Calculated properties

Compound  Symmetry  System  Theory  Remark  Result  measured
tetragonal AgCuIn2S4  No. 82  -  GGA-PBEsol  doubtful: the gap is so narrow that the bands may be crossed or inverted  computed band gap 0.05 eV  -
Cd4Zn2Al  I4/mmm  -  r²SCAN  -  computed band gap 0.00 eV  -
hexagonal Pt2Si  No. 189  -  r²SCAN  -  formation energy -0.65 eV/atom  Pt2Si (I4/mmm): formation enthalpy = -190 kJ/mol, or -0.64 eV/atom (298.15 K, calorimetry)
full-Heusler TaFe2Al  No. 225  -  PET-OMat-S (machine-learned potential)  -  formation energy -0.45 eV/atom  -
cubic CsBH4  No. 216  -  SCAN0  -  volume 16.0 Å³/atom  -
tetragonal Pt2Cu5Ni  No. 139  +2% biaxial strain in the (100) plane  EAM (force field)  -  lowest optical phonon at the zone centre (negative if imaginary) 52.17 cm⁻¹  -
trigonal Cs2Y2S3Te  No. 156  -4.5% biaxial strain in the (0001) plane  r²SCAN  -  lowest optical phonon at the zone centre (negative if imaginary) 39.48 cm⁻¹; mean electronic relative permittivity 5.475; long-wavelength refractive index (mean over directions) 2.340  -
orthorhombic Nb2TaTiSi2  No. 71  -  LDA  -  density of states within about 0.4 eV of the Fermi level 0.591 states/eV per atom  -
monoclinic Na2CdGeSe3S  No. 8  -  r²SCAN  -  mean electron effective mass 0.45 m_e  -
tetragonal SiGe7  No. 115  at 2 GPa  PET-MAD-S 1.6 (machine-learned potential)  without LO-TO splitting  highest zone-center phonon frequency 396 cm-1  -
tetragonal Zr2Ir  No. 140  +4.5% shear strain between [100] and [001]  WC  -  computed band gap 0.00 eV  unstrained Zr2Ir (I4/mcm): band gap = 0 eV (a metal, no gap)
hexagonal Al2B  No. 194  -  rev-vdW-DF2  -  volume 15.5 Å³/atom  -
trigonal BaTaNbF6  No. 149  -  GGA-PBEsol  doubtful  hole mass (harmonic mean over directions) 0.277 m_e  -
trigonal ZrSnSSe3  No. 156  at 2 GPa  LDA  -  lowest optical phonon at the zone centre (negative if imaginary) 30.90 cm⁻¹  -
NbRh  P2/m  -  r²SCAN  -  lowest optical phonon at the zone centre (negative if imaginary) 72.22 cm⁻¹  -
tetragonal SbSO  No. 139  +2% uniaxial strain along [110], other dimensions held  LDA  -  density of states within about 0.2 eV of the Fermi level 0.125 states/eV per atom  -
rhombohedral Mg3AlGaSe6  No. 160  -  GGA-PBEsol  doubtful: the gap is so narrow that the bands may be inverted  mean electron effective mass 0.15 m_e  -
orthorhombic BeMg2ZnSeTe3  No. 38  -  r²SCAN  without LO-TO splitting  highest zone-center phonon frequency 442 cm-1  -
tetragonal Au2Pd2SnSb  No. 107  -  SevenNet-l3i5 (machine-learned potential)  -  bulk modulus 96 GPa  -
trigonal Mn6N  No. 162  -  GGA-PBEsol  -  elastic constant C33 511.8 GPa; elastic constant C44 168.1 GPa; Poisson's ratio (Hill average) 0.279; longitudinal speed of sound in a polycrystal 7.940 km/s; transverse speed of sound in a polycrystal 4.396 km/s; elastic Debye temperature 683.4 K  -
cubic MgLaCuGa  No. 216  -  GGA-PBEsol  without LO-TO splitting  highest zone-center phonon frequency 203 cm-1  -
tetragonal TiAuAg2  No. 139  -  GGA-PBEsol  -  longitudinal speed of sound in a polycrystal 4.199 km/s; transverse speed of sound in a polycrystal 1.984 km/s; elastic Debye temperature 261.6 K  -
tetragonal Mg2AgGaTe4  No. 121  -  GGA-PBEsol  -  hole mass (harmonic mean over directions) 0.292 m_e; shear modulus (Hill average) 13.77 GPa; Young's modulus (Hill average) 37.22 GPa; elastic constant C11 53.46 GPa; elastic constant C12 36.63 GPa  -
SrRu2O6  P-31m  +1.6% biaxial strain in the (10-10) plane, other dimensions held  PET-MAD-S 1.6 (machine-learned potential)  -  lowest optical phonon at the zone centre (negative if imaginary) 109.0 cm⁻¹  -